First-principles data

[PBE0] SOD-MgO: calculated smallest direct gap = 5.162 eV [expt.: MgO (rocksalt, Fm-3m): band gap 7.67 eV (direct)]
[HSEsol] Pb₃ZrSn₂O₉ in Cm: calculated smallest direct gap = 4.133 eV
[WC] zinc-blende CdTe in F-43m: calculated smallest direct gap = 0.479 eV [expt.: band gap 1.5 eV (sphalerite, at Γ)]
[r2SCAN0] 2H-WSe₂, -2% biaxial strain in the (0001) plane: calculated smallest direct gap = 3.160 eV [expt.: unstrained WSe2 (P63/mmc): smallest direct gap 1.69 eV (0 K, reflectance of the A exciton)]
[GW (G0W0@PBEsol)] ordered NaBr₀.₇₅Cl₀.₂₅ in Pm-3m, at 1 GPa: calculated smallest direct gap = 7.058 eV
[LAK] ordered Hf₀.₄Zr₀.₆O₂ in R-3m, -1% uniaxial strain along [0001]: calculated smallest direct gap = 4.285 eV
[HSE06@PBE] ordered Ge₂.₅Si₀.₅N₄ in Pm, +1% uniaxial strain along [010], other dimensions held: calculated smallest direct gap = 3.922 eV
[HSE06@PBE] ordered LuTa₀.₅Nb₀.₅O₄ in P2, -2.25% uniaxial strain along [100]: calculated smallest direct gap = 6.002 eV
[LDA] SnBiSbTe₄ in R3m (remark: doubtful: the gap is so narrow that the bands may be crossed or inverted): calculated smallest direct gap = 0.131 eV
[HSE06@PBE] ordered Cd₀.₅Zn₀.₅Se₀.₅Te₀.₅ in Pmm2: calculated smallest direct gap = 1.512 eV
[HSE06] HgCd3S2Se2 in P3m1, +2% biaxial strain in the (0001) plane: calculated smallest direct gap = 0.873 eV
[HSEsol] GeSi15 in Amm2: calculated smallest direct gap = 1.193 eV
[PBEsol+D3(BJ)] beta-GaS in P6₃/mmc, +1.5% biaxial strain in the (0001) plane: calculated smallest direct gap = 1.287 eV [expt.: unstrained GaS (hexagonal layered, P63/mmc): smallest direct gap 3.1 eV]
[HSE06] YScInAlO6 in R3, +3% uniaxial strain along [1-100]: calculated smallest direct gap = 5.297 eV
[PBE] GaHO2, sheet, on the lattice of AuHO2: calculated smallest direct gap = 2.426 eV
[PBE0] Ba₃SnNb₂O₉ in P-3m1: calculated smallest direct gap = 2.700 eV
[PBE] Si₃GeAs₄SeO in P1: calculated smallest direct gap = 0.622 eV
[LDA] O2-type LiCoO₂, -2.25% biaxial strain in the (0001) plane: calculated smallest direct gap = 0.872 eV
[r2SCAN] In₂GaSb₃ in Imm2 (remark: doubtful: the gap is so narrow that the bands may be crossed or inverted): calculated smallest direct gap = 0.046 eV
[r2SCAN] RbK₅Cl₆ in C2/m: calculated smallest direct gap = 5.754 eV
[LDA] ordered ZrBr₁.₅Cl₂.₅ in P1: calculated smallest direct gap = 2.971 eV
[r2SCAN] SiO₂ in P6₅22, +1.5% uniaxial strain along [0001]: calculated smallest direct gap = 6.536 eV [expt.: unstrained SiO2 (P42/mnm): optical gap 8.75 eV (single crystal, 290 K, optical absorption threshold)]
[GW (G0W0@PBE)] cubic BaTiO3 in Pm-3m: calculated smallest direct gap = 3.088 eV [expt.: band gap 3.41 eV (thermal gap from high-temperature equilibrium conductivity (above 600 C), conductivity minimum vs PO2)]
[HSE06@PBE] Ba₂YInSe₅ in Cmc2₁, +0.5% biaxial strain in the (001) plane: calculated smallest direct gap = 1.982 eV [expt.: unstrained Ba2YInSe5 (Cmc21): band gap 2.31 eV (powder, diffuse reflectance)]
[r2SCAN] NaMgHI2 in P2/m: calculated smallest direct gap = 3.716 eV
[PBE] ordered Cd₀.₅Zn₀.₅S₀.₇₅Se₀.₂₅ in P3m1: calculated smallest direct gap = 0.863 eV
[GLLB-SC] α-NaFeO2-type SrHfN₂: calculated smallest direct gap = 2.244 eV
[HSE06] CaAl₂HfO₆ in R32: calculated smallest direct gap = 5.453 eV
[GLLB-SC] zinc-blende BP in F-43m, -1.5% uniaxial strain along [111]: calculated smallest direct gap = 3.880 eV [expt.: BP (F-43m): smallest direct gap 4.25 eV (film, photo- and electroreflectance)]
[optB88-vdW] MgIn2HfO6 in P-3m1, +2.25% uniaxial strain along [11-20], other dimensions held: calculated smallest direct gap = 1.493 eV
[PW91] KLaTi₂O₆ in Amm2, +2% uniaxial strain along [100]: calculated smallest direct gap = 2.107 eV
[HSEsol] LiCoOSe in R3m: calculated smallest direct gap = 3.249 eV